First-principles data

compound, symmetry, case, experiment, theory, remark, result
Ta2Mo2Se7Te, P3m1, -, -, DFT (LDA), -, calculated band gap 0.00 eV
rock-salt CsCl, Fm-3m, -, "refractive index = 1.534 (B1, at 589 nm, high-temperature form); CsCl (Pm-3m): electronic permittivity = 2.6", DFT (LDA), -, average electronic part of the relative permittivity 2.638; orientationally averaged refractive index in the long-wavelength limit 1.624; optical birefringence (extraordinary minus ordinary) 0.000
Al3Cu2, P-3m1, -, -, WC, doubtful: it includes the strain energy of another functional's geometry, heat of formation -0.18 eV/atom
Nb2AsP, Imm2, -1% biaxial strain in the (001) plane, -, AM05, doubtful, DOS near E_F (about ±0.2 eV) 0.182 states/eV per atom